Co3Ni2Ru in P-3m1; SevenNet-l3i5 (machine-learned potential); volume: 11 Å³ per atom
NaBiZr2O6 in Fm-3m; MACE-MPA-0 (machine-learned potential); volume: 14 Å³ per atom
ZnTiSb2 in R3m; DFT (PBE); volume: 30 Å³ per atom
HgBiO2 in P21/m; PBE+D3(BJ); volume: 18 Å³ per atom
Ba3ZrTi2S9 in P4mm; SevenNet-l3i5 (machine-learned potential); volume: 24 Å³ per atom
Y3ScO6 in R-3; MACE-MPA-0 (machine-learned potential); volume: 14 Å³ per atom
SnWO5 in Pmn21; PET-OMAD-S (machine-learned potential); volume: 14 Å³ per atom
MoP in P-6m2, at 10 GPa; DFT (PBE); volume: 14 Å³ per atom [measured: MoP (P-6m2) at ambient pressure: volume = 14.35 Å³/atom (diffraction)]
Pb2BiNbO6 in Amm2, (010)-plane biaxial strain: -3%; DFT (r2SCAN); volume: 16 Å³ per atom
cubic perovskite cesium germanium triiodide; PET-OMat-S (machine-learned potential); volume: 44 Å³ per atom [measured: CsGeI3 (R3m): volume = 42.79 Å³/atom (293 K, diffraction)]
Mn2CoNi in P4/mmm; DFT (PBEsol); volume: 12 Å³ per atom
AuPbO2 in P63/mmc, +1.6% uniaxial strain along [0001]; PET-MAD-S 1.6 (machine-learned potential); volume: 18 Å³ per atom